Computed values

- WMnB8 in P2/m: GGA-PBE formation energy from the elements -0.18 eV/atom
- Mo3ReS8 in Pmm2, no. 25: rVV10 formation energy from the elements -0.82 eV/atom
- CdLaYO4 in I4mm, no. 107: GGA-PBE formation energy from the elements -2.38 eV/atom
- B6As in R-3m, no. 166: GGA-PBEsol formation energy from the elements -0.17 eV/atom
- W2SeTe3 in P-3m1: MACE-MPA-0 (machine-learned potential) (remark: doubtful: it includes the strain energy of another functional's geometry) formation energy from the elements -0.20 eV/atom
- TaMo in R-3m, no. 166: MACE-MPA-0 (machine-learned potential) formation energy from the elements 0.20 eV/atom
- TiNbAl6 in C2/m, no. 12: GGA-PBE formation energy from the elements -0.42 eV/atom
- AlB2-type TiB2: LDA formation energy from the elements -1.15 eV/atom; vs observed: formation enthalpy = -292.9 kJ/mol, or -1.012 eV/atom (298 K)
- GeTa3C3Sn in R3m, no. 160: PET-OMAD-S (machine-learned potential) formation energy from the elements 0.39 eV/atom
- WReSSe3 in P3m1, no. 156: PBE+D3(BJ) formation energy from the elements -0.42 eV/atom
- Ge2Si9C in P3m1, no. 156: GGA-PBEsol formation energy from the elements 0.19 eV/atom
- HgCd3S3Se in P3m1: GGA-PBEsol formation energy from the elements -0.52 eV/atom
- Sr2SiN2Cl2 in C2/m, no. 12: rVV10 (remark: doubtful: it includes the strain energy of another functional's geometry) formation energy from the elements -1.55 eV/atom
- NbZr3Si4 in Pmmm, no. 47: LDA (remark: doubtful: it includes the strain energy of another functional's geometry) formation energy from the elements -0.55 eV/atom
- PrAuPb in P6_3/mmc, no. 194: GGA-PBE formation energy from the elements -0.62 eV/atom
- 4H-ZnS, input structure in space group P63mc: MACE-MPA-0 (machine-learned potential) formation energy from the elements -0.81 eV/atom; vs observed: ZnS (F-43m): formation enthalpy = -206.1 kJ/mol
- Pt2ZrS5Se in P3m1, no. 156: PET-MAD-S 1.6 (machine-learned potential) (remark: doubtful: it includes the strain energy of another functional's geometry) formation energy from the elements -0.91 eV/atom
- GaSc3N4 in Pmmm, no. 47: GGA-PBEsol formation energy from the elements -1.57 eV/atom
- Bi4Se3 in R-3m, no. 166: WC formation energy from the elements -0.30 eV/atom
- Pd3Si2 in P-6m2: AM05 formation energy from the elements -0.43 eV/atom
- Mg2Zn5STe6 in R3m, no. 160: PBE+D3 (remark: doubtful: it includes the strain energy of another functional's geometry) formation energy from the elements -0.55 eV/atom
- In3GaAs4 in R3m: GGA-PBEsol formation energy from the elements -0.21 eV/atom
- ReW2S3Se3, atomically thin sheet: rVV10 (remark: doubtful: it includes the strain energy of another functional's geometry) formation energy from the elements -0.35 eV/atom
- RbAgBrI in R3m: MACE-MPA-0 (machine-learned potential) formation energy from the elements -1.03 eV/atom
- CPb2 in Imma, no. 74: LDA formation energy from the elements 0.77 eV/atom
- Ba10P5ClBr4 in R-3m: AM05 (remark: doubtful: it includes the strain energy of another functional's geometry) formation energy from the elements -1.75 eV/atom
- Bi3SbSTe5 in P1, no. 1: PET-OMat-S+D3(BJ) (machine-learned potential) formation energy from the elements -0.22 eV/atom
- Li7TiO6 in R3, no. 146: r²SCAN (remark: doubtful: it includes the strain energy of another functional's geometry) formation energy from the elements -2.25 eV/atom
- BaCo6As4 in P-6m2, no. 187: GGA-PBE formation energy from the elements -0.22 eV/atom
- Sr2CaZr2O7 in I4mm, no. 107: GGA-PBE formation energy from the elements -3.17 eV/atom
- GeBi2Te4 in I-4m2, no. 119: GGA-PBEsol formation energy from the elements -0.05 eV/atom; vs observed: GeBi2Te4 (R-3m): formation enthalpy = -114 kJ/mol
- CrMnCl3Br3 in R3: rev-vdW-DF2 formation energy from the elements -1.06 eV/atom